First-principles data

[DFT (r2SCAN)] KCaP (P-6m2), no spin: density = 1.78 g/cc, E_coh = 2.80 eV per atom
[r2SCAN+rVV10] BiCmBr6 (R3) (remark: the magnetic order is undecided): maximum on-site magnetic moment = 6.75 μ_B, Js = 0.29 T, ferromagnetic stabilization energy relative to the lowest competing magnetic order = 0.0 meV per magnetic atom
[r2SCAN+U] MnPF₆ (R3̄, #148): volume = 14.6 Å³/atom
[DFT (r2SCAN)] Li₂NiAl₂O₅ (lithium nickel aluminum oxide) (Cm, #8): shear modulus = 127 GPa, Young's modulus = 308 GPa
[DFT (r2SCAN)] Li₃CuSe₂ (lithium copper selenide) (Ibam, #72): density = 3.61 g/cc, decomposition energy (negative if stable) = 38 meV/atom, E_coh = 3.35 eV per atom
[DFT (PBE)] NaGdF₄ (sodium gadolinium fluoride) (I4₁/a, #88): density = 4.93 g/cc, decomposition energy (negative if stable) = -38 meV/atom, E_coh = 5.21 eV per atom
[DFT (PBE)] Na4FeO4 (P-1): enthalpy of formation = -1.45 eV per atom
[r2SCAN+U+V (U and V by linear response)] LiAgCrF₆ (lithium silver chromium fluoride) (C2/c, #15), element: Cr: r2SCAN+U+V max. site moment = 2.36 μ_B
[DFT (r2SCAN)] CuAu₃S₂ (copper gold sulfide) (C2/c, #15): density = 8.90 g/cc, decomposition energy (negative if stable) = 21 meV/atom, E_coh = 3.48 eV per atom
[r2SCAN+U] K₂Li₃Mn₄O₁₀ (potassium lithium manganese oxide) (P1, #1): volume = 11.9 Å³/atom
[DFT (r2SCAN)] Li₂MoN₂ (lithium molybdenum nitride) (R3m, #160): magnetization M = 0.00 Bohr magnetons per atom
[DFT (r2SCAN)] Cr₂F₅ (chromium fluoride) (C2/c, #15): calculated Eg (direct) = 0.77 eV
[r2SCAN+rVV10] AgHgBr3 (Cc): volume = 29.8 Å³/atom
[DFT (r2SCAN)] CaAl2Si2 (P-3m1): volume = 21.0 Å³/atom [expt.: volume = 21.11 Å³/atom (diffraction)]
[hybrid DFT (HSE06)] In₃AlP₄ (indium aluminum phosphide) (Pm, #6): volume = 24.3 Å³/atom
[hybrid DFT (HSE06)] HgTlSi5As3 (R3m): calculated energy band gap = 0.35 eV
[rev-vdW-DF2] NiAs-type PtSn: density = 12.69 g/cc, total density of states (TDOS) at EF = 0.379 per eV per atom [expt.: density = 13.18 g/cm³ (niggliite, nickeline group)]
[HSEsol] TlAlSe₂ (thallium aluminum selenide) (I4̄2d, #122): calculated energy band gap = 2.44 eV
[DFT (r2SCAN)] SmMnB₂ (samarium manganese boride) (Pnma, #62): enthalpy of formation = -0.38 eV per atom
[DFT (r2SCAN)] K2CoCrS4 (C2) (remark: the magnetic order is undecided): maximum on-site magnetic moment = 2.13 μ_B, Js = 0.00 T, ferromagnetic stabilization energy relative to the lowest competing magnetic order = -103 meV per magnetic atom
[DFT (r2SCAN)] Ti₃NbO₈ (titanium niobium oxide) (P2/m, #10): density = 4.69 g/cc, decomposition energy (negative if stable) = 15 meV/atom, E_coh = 6.78 eV per atom, total density of states (TDOS) at EF = 0.39 per eV per atom
[hybrid DFT (HSE06)] RuTeSe (Pca21): calculated energy band gap = 1.13 eV
[DFT (r2SCAN)] Zn-Al compound Zn₃Al (R3̄m, #166): magnetization M = 0.00 Bohr magnetons per atom
[PBEsol+DMFT at 600 K, paramagnetic] MnPdF₄ (manganese palladium fluoride) (Pmn2₁, #31), double counting: following, kelvin: 600: Eg (DMFT, paramagnetic) = 4.1 eV, largest long-lived local moment along one axis in paramagnetic DMFT = 4.9 μ_B, maximum instantaneous local moment along a single axis (DMFT) = 4.92 μ_B
[DFT (r2SCAN)] SiAs (P6₃/mmc, #194): magnetization M = 0.00 Bohr magnetons per atom
[DFT (PBE)] Rb-Au compound RbAu (Cmcm, #63): enthalpy of formation = -0.30 eV per atom
[r2SCAN+U] Cs₂FeO₃ (cesium iron oxide) (Cmcm, #63): maximum on-site magnetic moment = 3.17 μ_B, Js = 0.00 T, ferromagnetic stabilization energy relative to the lowest competing magnetic order = -99 meV per magnetic atom
[hybrid DFT (HSE06)] BaCuSF (P4/nmm, #129): magnetization M = 0.00 Bohr magnetons per atom
[r2SCAN+rVV10] LaTiI₆ (lanthanum titanium iodide) (R3, #146): volume = 41.1 Å³/atom
[r2SCAN+D4] As₂O₃ (P2₁2₁2, #18): volume = 19.1 Å³/atom [expt.: As2O3 (P21/c): volume = 16.34 Å³/atom (298 K, diffraction)]
[DFT (r2SCAN)] Gd₂AlSi₂ (gadolinium aluminum silicide) (Immm, #71) (remark: the magnetic order is undecided): maximum on-site magnetic moment = 7.15 μ_B, Js = 1.64 T, abs(P(EF)) = 42 %, ferromagnetic stabilization energy relative to the lowest competing magnetic order = 3 meV per magnetic atom
[r2SCAN with independent particles and HSE06's gap, where absorption reaches 1 per μm] Sr2ZnWO6 (P21/c), gap: HSE06, wavelength: 589, thickness: 500 (remark: by direct transitions alone, 0.20 eV above the indirect gap): E(α = 1 μm⁻¹) = 4.81 eV